Computed values

According to RPBE, Pt4GeSi3 (Pm) has a volume of 16.1 Å³/atom.

Experiment gives unstrained Ir2ZnB2 (I4/mmm) a volume of 11.08 Å³/atom (diffraction). At the PET-OMAD-S+D3(BJ) (machine-learned potential) level, Ir2ZnB2 (I4/mmm) (-2.4% biaxial strain in the (001) plane) shows a volume of 10.5 Å³/atom.

At the PET-OMAD-S (machine-learned potential) level, Tl2Al5 (C2/m) shows a volume of 20.7 Å³/atom.

Measurements on IrSn2 (Fm-3m) at ambient pressure find a volume of 21.22 Å³/atom (diffraction). At the DFT (PBEsol) level, IrSn2 (Fm-3m) (at 3 GPa) shows a volume of 20.8 Å³/atom.

Measurements on unstrained HfO2 (P21/c) find a volume of 11.53 Å³/atom (diffraction). According to DFT (PBEsol), hafnium oxide (HfO2) (Pca2_1) (uniaxial strain ε = -0.8% along [010]) has a volume of 10.9 Å³/atom.

At the PBE+U level, CdZnO2 (P3m1) (at 20 GPa) shows a volume of 12.3 Å³/atom.

According to DFT (PBE), Cs2FeCdC6N6 (Fm-3m) has a volume of 19.8 Å³/atom.

At the WC level, Mg3O2S (P-3m1) shows a volume of 12.1 Å³/atom.

At the MACE-MPA-0 (machine-learned potential) level, AlGaPAs (Pm) shows a volume of 22.1 Å³/atom.

At the DFT (PBE) level, Si3P4 (I-43d) shows a volume of 18.8 Å³/atom.

According to PET-MAD-S 1.6 (machine-learned potential), MoTiN2 (P4/mmm) (at 2.5 GPa) has a volume of 9.7 Å³/atom.

At the DFT (r2SCAN) level, ScTlS2 (P6_3/mmc) (ε_biax = +1% in the (10-10) plane) shows a volume of 23.5 Å³/atom.

When CsCuCl3 (P6122) is measured, the volume is 26.94 Å³/atom (diffraction). At the DFT (PBEsol) level, CsCuCl3 (C2221) shows a volume of 25.7 Å³/atom.

At the PBE+D3(BJ) level, Cd8S5Se3 (P3m1) shows a volume of 26.4 Å³/atom.

According to DFT (PBE), GaAlN2 (P3m1) (ε_biax = +0.75% in the (0001) plane) has a volume of 11.3 Å³/atom.

At the PET-OMat-S (machine-learned potential) level, W3TeO12 (Cm) (at 5 GPa) (remark: doubtful) shows a volume of 13.9 Å³/atom.

In the lab, Lu2Si2O7 (C2/m) shows a volume of 12.51 Å³/atom (293 K, diffraction). According to DFT (r2SCAN), Lu2Si2O7 (Fd-3m) has a volume of 9.8 Å³/atom.

According to DFT (PBEsol), BaCo2CN (Fmmm) (-1.5% biaxial strain in the (001) plane) has a volume of 16.3 Å³/atom.

At the MACE-MPA-0 (machine-learned potential) level, Ni2In-type Cu2In shows a volume of 15.5 Å³/atom.

At the DFT (PBE) level, Ni4AgCuSn2 (P4/mmm) shows a volume of 14.2 Å³/atom.

According to DFT (PBE), Sb3Te4 (P63/m) has a volume of 34.4 Å³/atom.

At the DFT (PBE) level, GaAl2BN4 (Ama2) shows a volume of 9.6 Å³/atom.

At the GFN1-xTB (tight binding) level, GeSi3 (P3m1) (ε_biax = -2% in the (10-10) plane) shows a volume of 22.0 Å³/atom.

According to DFT (PBE), BiTaTe4 (R-3m) has a volume of 32.9 Å³/atom.

According to DFT (PBE), SnSiGe2 (P3m1) has a volume of 25.7 Å³/atom.

At the RPBE level, SiGe (P6_3/mmc) shows a volume of 19.2 Å³/atom.

At the PET-OMat-S+D3(BJ) (machine-learned potential) level, Au5HCl4 (I4/mmm) (at 3 GPa) shows a volume of 21.4 Å³/atom.

At the DFT (PBEsol) level, Nb2AsP (Imm2) (uniaxial strain ε = +3% along [010]) shows a volume of 16.5 Å³/atom.

At the DFT (r2SCAN) level, cubic perovskite calcium hafnate (at 3 GPa) shows a volume of 13.2 Å³/atom.

At the rigid-ion Morse (force field) level, SnSi2O6 (C2) (ε_biax = -1.2% in the (100) plane) shows a volume of 14.5 Å³/atom.

Measurements on Ir (Fm-3m) find a volume of 14.15 Å³/atom (diffraction). According to DFT (r2SCAN), hcp iridium has a volume of 14.4 Å³/atom.

According to DFT (LDA), CrNbS4 (P-6m2) (remark: doubtful) has a volume of 16.5 Å³/atom.